{"compound": "ordered AlAs0.2Sb0.8", "space_group": "#119", "method": "PET-OMAD-S (machine-learned potential)", "ΔE_f [eV atom⁻¹]": -0.16}
{"compound": "W3Ge", "space_group": "P4/mmm", "method": "GGA-PBEsol", "ΔE_f [eV atom⁻¹]": 0.32}
{"compound": "K2NiF4-type Rb2ZnF4", "space_group": "I4/mmm", "method": "HSE", "ΔE_f [eV atom⁻¹]": -2.72}
{"compound": "LaAgSb", "space_group": "#109", "method": "DFT-LDA", "remark": "doubtful: it includes the strain energy of another functional's geometry", "ΔE_f [eV atom⁻¹]": -0.72}
{"compound": "ordered Zn0.2Hg0.8Se", "space_group": "#119", "method": "PET-OMAD-S+D3(BJ) (machine-learned potential)", "ΔE_f [eV atom⁻¹]": -0.21}
{"compound": "CdBe3SeTe3", "space_group": "#38", "method": "HSE", "ΔE_f [eV atom⁻¹]": -0.54}
{"compound": "ordered Cd0.5Mg0.5S0.25Se0.75", "space_group": "#156", "method": "MACE-MPA-0 (machine-learned potential)", "ΔE_f [eV atom⁻¹]": -0.96}
{"compound": "PbFI", "space_group": "#129", "method": "PET-MAD-S 1.6 (machine-learned potential)", "remark": "doubtful: it relaxed to a cell whose proportions differ from the given one's by over 8%", "ΔE_f [eV atom⁻¹]": -1.76}
{"compound": "Pd2Si", "space_group": "I4/mmm", "method": "DFT-LDA", "ΔE_f [eV atom⁻¹]": -0.57, "experimental value": "Pd2Si (P-62m): formation enthalpy = -240 kJ/mol, or -0.828 eV/atom (298 K)"}
{"compound": "MnCo4", "space_group": "#87", "method": "r²SCAN", "remark": "doubtful", "ΔE_f [eV atom⁻¹]": -0.01}
{"compound": "HfNb5C3N3", "space_group": "#156", "method": "AM05", "remark": "doubtful: it includes the strain energy of another functional's geometry", "ΔE_f [eV atom⁻¹]": -1.04}
{"compound": "BaCu2InS4", "space_group": "I-42m", "method": "PET-OMAD-S (machine-learned potential)", "ΔE_f [eV atom⁻¹]": -0.80}
{"compound": "NbRu3RhAl3", "space_group": "#38", "method": "BLYP", "ΔE_f [eV atom⁻¹]": -0.73}
{"compound": "Al3NP2", "space_group": "P3m1", "method": "DFT-LDA", "remark": "doubtful: it includes the strain energy of another functional's geometry", "ΔE_f [eV atom⁻¹]": -0.69}
{"compound": "Na2TiCrTe4", "space_group": "#10", "method": "TM", "ΔE_f [eV atom⁻¹]": -0.68}
{"compound": "Ti2Cu", "space_group": "#11", "method": "GGA-PBEsol", "ΔE_f [eV atom⁻¹]": -0.07, "experimental value": "Ti2Cu (I4/mmm): formation enthalpy = -24.6 kJ/mol (calorimetry)"}
{"compound": "Zr3MoPt2", "space_group": "#123", "method": "DFT-LDA", "remark": "doubtful: it includes the strain energy of another functional's geometry", "ΔE_f [eV atom⁻¹]": -0.67}
{"compound": "B2CTe", "space_group": "#122", "method": "HSE", "ΔE_f [eV atom⁻¹]": 0.46}
{"compound": "Y2GaC", "space_group": "#166", "method": "HSE", "ΔE_f [eV atom⁻¹]": -0.47}
{"compound": "Rh2CdAu3Zn6", "space_group": "#107", "method": "SOGGA", "ΔE_f [eV atom⁻¹]": -0.25}
{"compound": "ordered ZrSe0.75S1.25", "space_group": "#8", "method": "r2SCAN+D3(BJ)", "ΔE_f [eV atom⁻¹]": -1.76}
{"compound": "InGa3N4", "space_group": "Pm", "method": "HSE", "ΔE_f [eV atom⁻¹]": -0.36}
{"compound": "ordered Mg0.4Zn0.6S0.2Te0.8", "space_group": "#160", "method": "r2SCAN+SOC", "ΔE_f [eV atom⁻¹]": -0.76}
{"compound": "ordered AgIn0.5Ga0.5SeTe", "space_group": "#5", "method": "MS-PBEl", "ΔE_f [eV atom⁻¹]": -0.33}